Computed values

Crystal, Space group, Case, Method, Remark, Result, measured
Na3AsSe4, I-43m, -, PET-OMAD-S (machine-learned potential), without LO-TO splitting, top zone-centre optical mode 273 1/cm, -
ZrTiN₂, P4/mmm, -, SevenNet-0 (machine-learned potential), -, cell volume per atom 11.1 A^3/atom, -
TaNbO₄, Cmmm, -, PBE, -, DOS within ~0.2 eV of EF 0.503 states/eV per atom, -
Tb5Ni2Sb, I4/mcm, -, PBE, -, heat of formation -0.53 eV/atom, -
SnSi₂C₃, P3m1, (0001) plane strained biaxially by -1%, PBE, -, relative change in the (0001) interplanar spacing 0.225 %, -
PtNiS₂, Pmmm, (001) plane strained biaxially by -3%, SevenNet-l3i5 (machine-learned potential), -, cell volume per atom 16.8 A^3/atom, -
ScIn₂GaN₄, Cmmm, under uniaxial strain of +2.25% in the [001] direction, PET-OMat-S (machine-learned potential), -, strain energy 3.283 meV per atom; uniaxial stress σ (positive in tension) 3.804 GPa, -
Sr₂ZrTiO₆, Amm2, -, vdW-DF, doubtful: it includes the strain energy of another functional's geometry, heat of formation -3.59 eV/atom, -
WSe₂, -, 2D sheet, PBE, -, heat of formation -0.46 eV/atom, -
Bi₂O₂Se, I4/mmm, -, PBEsol, -, heat of formation -1.05 eV/atom, "formation enthalpy = -437.7 kJ/mol (298 K, temperature dependence of measured decomposition pressure)"
GeSb₂STe₃, -, "2D sheet, in-plane uniaxial ε = +1.5%, ⊥ shortest lattice translation", PBEsol, -, "strain energy 1.055 meV per atom; σ2D (uniaxial, tensile positive) 1.211 N/m", -
w-InN, -, "+3% (0001) biaxial strain, out-of-plane dimension fixed", GFN1-xTB (tight binding), without LO-TO splitting, top zone-centre optical mode 404 1/cm, "InN (F-43m): highest zone-centre phonon = 457 cm⁻¹ (film, Raman scattering)"
dhcp Co, P6₃/mmc, -, PBEsol, -, cell volume per atom 10.4 A^3/atom, "Co (Fm-3m): volume = 11.13 Å³/atom (291 K, diffraction)"
1T-PtSe₂, P3̄m1, under uniaxial strain of -1.2% in the [11̄00] direction, PBE+D3(BJ), -, lowest optical phonon frequency at Γ (imaginary shown as negative) 158.1 1/cm, -
NaAuClI, Pmm2, -, PBE0@PBE, -, computed energy band gap 2.52 eV, -
Al4P2AsSb, P-42m, -2.4% uniaxial strain along [110], MACE-MPA-0 (machine-learned potential), without LO-TO splitting, top zone-centre optical mode 383 1/cm, -
MgCdPb₂O₄, I4mm, -, r²SCAN+rVV10, -, length of lattice vector a 5.760 Å; unit-cell edge length c 25.35 Å; density 7.288 g cm⁻³; average distance from each atom to its closest neighbor 2.174 Å, -
BeCdNCl, P3m1, at 5 GPa, PW91, -, cell volume per atom 16.4 A^3/atom, -
rock-salt CrN, Fm3̄m, -, PBEsol, not the ground state, net magnetic moment μ 0.94 μB/atom, -
rock-salt CaO, Fm3̄m, -, r2SCAN, -, density 3.349 g cm⁻³; average distance from each atom to its closest neighbor 2.405 Å; length of lattice vector a 4.809 Å; average distance from the Ca site to its 6 nearest neighbors 2.405 Å, "density = 3.346 g/cm³ (rock salt, 298 K, X-ray density), a = 4.811 Å (cubic)"
KBaI₂Br, P4/mmm, -, AM05, -, average electron effective mass 0.44 m0, -
BiSbTe₃, R3m, under uniaxial strain of -0.75% in the [112̄0] direction, LDA, -, cell volume per atom 32.2 A^3/atom, -
RhAl₃, Pm3̄m, under uniaxial strain of -2% in the [111] direction, rev-vdW-DF2, -, DOS within ~0.2 eV of EF 0.315 states/eV per atom; average electron speed at the Fermi level 6.342 10⁵ m/s; strain energy 2.706 meV per atom; uniaxial stress σ (positive in tension) -3.233 GPa, -
Ba₂LaCu₂TaO₈, P4/mmm, -, r2SCAN, -, cell volume per atom 13.6 A^3/atom, volume = 13.55 Å³/atom (diffraction)
Hg4Cr2As3I3, Pm, -0.75% biaxial strain in the (100) plane, LDA, -, DOS within ~0.4 eV of EF 0.246 states/eV per atom; spin polarization near the Fermi level 72.01 %; maximum site-projected spin moment 4.254 μ_B, -
ZrSiC2, R3m, -, PBE, without LO-TO splitting, top zone-centre optical mode 749 1/cm, -
HfZrMo₄N₆, R3, "+1.6% (0001) biaxial strain, out-of-plane dimension fixed", PET-OMat-S (machine-learned potential), -, strain energy 9.785 meV per atom; mean in-plane stress σ∥ (positive = tensile) 8.790 GPa, -
CsLiCdF4, P4/mmm, -, r2SCAN, -, cell volume per atom 19.7 A^3/atom, -
InAlO₃, Cm, -, SevenNet-l3i5+D3(BJ) (machine-learned potential), without LO-TO splitting, top zone-centre optical mode 759 1/cm, -
Sn₃SSe₅, P3m1, (0001) plane strained biaxially by +2%, HSE06@PBE, -, "computed direct gap Eg,dir 1.054 eV", "unstrained Sn3SSe5 (alloy, P-3m1): optical gap = 1.41 eV (300 K, piezoreflectance)"
cubic SrF2, Fm-3m, "+1% biaxial strain in the (110) plane, other dimensions held", PBEsol, -, average distance from each atom to its closest neighbor 2.504 Å; shortest F nearest-neighbour distance 2.504 Å; distance from F to its farthest first-shell neighbor 2.515 Å, -
Cd₃Zn₃S₄Se₂, P3m1, "-3% (0001) biaxial strain, out-of-plane dimension fixed", PBE, -, hole conductivity effective mass (directional harmonic mean) 0.407 m0; strain energy 19.41 meV per atom; mean in-plane stress σ∥ (positive = tensile) -4.267 GPa, -